First-principles data

[DFT (PBEsol)] Nb4BSi (No. 124), (101) face, t_film = 3.8 Å: theoretical E_g = 0.00 eV
[r2SCAN meta-GGA] MnPtCu2 (No. 139): theoretical E_g = 0.00 eV
[PBE0@PBE] monoclinic gallium(II) telluride (No. 12): theoretical E_g = 2.14 eV [expt.: band gap 1.66 eV (monoclinic layered, photoluminescence)]
[SG4] MgZnHg2Te4 (No. 42): theoretical E_g = 0.40 eV
[HSE06 hybrid DFT] SrLa3MgIn3 (No. 160): theoretical E_g = 0.00 eV
[r2SCAN meta-GGA] Y3RhAlIn2Ge2 (No. 40): theoretical E_g = 0.00 eV
[WC] ZrIn3, (100) film, about 11 Å thick: theoretical E_g = 0.00 eV
[HISS] VMo4Si3, (101) film, approximately 11 Å thick, indexed in the unit cell of the ordered structure: theoretical E_g = 0.00 eV